At the DFT-r2SCAN level, CoRh3P2 [No. 115] shows a formation energy of -0.70 eV atom⁻¹.
According to DFT-PBE, Y3In5 [No. 63] has a formation energy of -0.50 eV atom⁻¹.
At the DFT-r2SCAN level, CaMgSc2O5 [Cmcm] shows a formation energy of -3.51 eV atom⁻¹.
At the DFT-r2SCAN level, HoPt [No. 62] shows a formation energy of -1.42 eV atom⁻¹. In the lab, it shows a formation enthalpy of -243.5 kJ/mol, or -1.262 eV/atom (298 K, high temperature calorimetry).
At the r2SCAN+rVV10 level, LiNbO3-type PbZnO3 [No. 161] shows a formation energy of -1.28 eV atom⁻¹.
According to DFT-PBE, La2Ag [No. 139] has a formation energy of -0.15 eV atom⁻¹.
At the DFT-r2SCAN level, CaGdPd6 [No. 51] shows a formation energy of -0.69 eV atom⁻¹.
According to DFT-r2SCAN, ScNi [No. 62] (no spin) has a formation energy of -0.45 eV atom⁻¹. Measurements on ScNi (Pm-3m) find a formation enthalpy of -89.3 kJ/mol, or -0.463 eV per atom (give or take 0.024, by direct synthesis calorimetry).
According to DFT-r2SCAN, Mg2BiI [No. 122] has a formation energy of -0.53 eV atom⁻¹.
At the DFT-r2SCAN level, Y2CrO6 [No. 121] shows a formation energy of -3.00 eV atom⁻¹.
According to DFT-r2SCAN, TaW3B4 [No. 38] has a formation energy of -0.50 eV atom⁻¹.
At the DFT-r2SCAN level, RbBaF3 [No. 62] shows a formation energy of -3.58 eV atom⁻¹.
At the DFT-r2SCAN level, CeNiSi [No. 109] shows a formation energy of -0.74 eV atom⁻¹.
At the r2SCAN+rVV10 level, Mg2PtSi [No. 194] shows a formation energy of -0.65 eV atom⁻¹.
At the DFT-PBE level, BaAu2 [No. 191] shows a formation energy of -0.76 eV atom⁻¹.
According to DFT (LDA), scheelite-type hafnium silicate [No. 88] has a formation energy of -3.51 eV atom⁻¹. As measured, HfSiO4 (I41/amd) has a formation enthalpy of -2050 kJ/mol (powder, 298 K, drop solution calorimetry).